Computed values

crystal	symmetry	system	functional	remark	result	experiment
cubic Nb2VAl	Fm-3m, No. 225	-	r²SCAN+rVV10	-	calculated energy gap 0.00 eV	-
rhombohedral potassium thorium phosphate	R-3c, No. 167	-	DFT-r2SCAN	-	mean atomic volume 17.6 Å^3/atom	KTh2(PO4)3 (C2/c): volume = 13.34 Å³/atom (diffraction)
monoclinic CuCdZnTe3(211) slab	Cm, No. 8	-	r²SCAN+rVV10	-	surface energy γ 0.50 J/m^2	-
monoclinic Ca4Ta2O9	P2_1/c, No. 14	-	DFT-r2SCAN	-	E_f -3.34 eV atom⁻¹	-
orthorhombic LiSr4BiTe3	Pbcm, No. 57	neutral vacancy on the Te sublattice (V_Te)	r²SCAN+rVV10	-	total magnetic moment change ΔM upon vacancy formation 0.00 Bohr magnetons	-
monoclinic ordered CoAs0.5P1.5(001) slab	P2_1, No. 4	treated as non-magnetic	DFT-r2SCAN	may be polar	surface energy γ 1.37 J/m^2	-
tetragonal Ba3TiO5	P4/ncc, No. 130	-	r²SCAN+U	-	net magnetization 0.00 μB per atom	-
hexagonal Ti3V2Si3	P6_3/mcm, No. 193	-	DFT-PBEsol	-	shear modulus of elasticity 95 GPa; Young's modulus 240 GPa	-